Computed values

formula, space group, system, theory, remark, cell volume per atom [A^3/atom], observed
V4CN3, P3m1, at 1.5 GPa, r2SCAN, -, 10.7, -
Mg2ZnO3, P-3m1, +1.2% biaxial strain in the (0001) plane, r2SCAN, -, 9.6, -
ordered MnS0.5Te0.5, "P3m1, trigonal", -, PBEsol, not the ground state, 25.1, -
Ga2O3, Ia-3, at 20 GPa, PBE, -, 9.5, "Ga2O3 (C2/m) at ambient pressure: volume = 10.44 Å³/atom (273 K, diffraction)"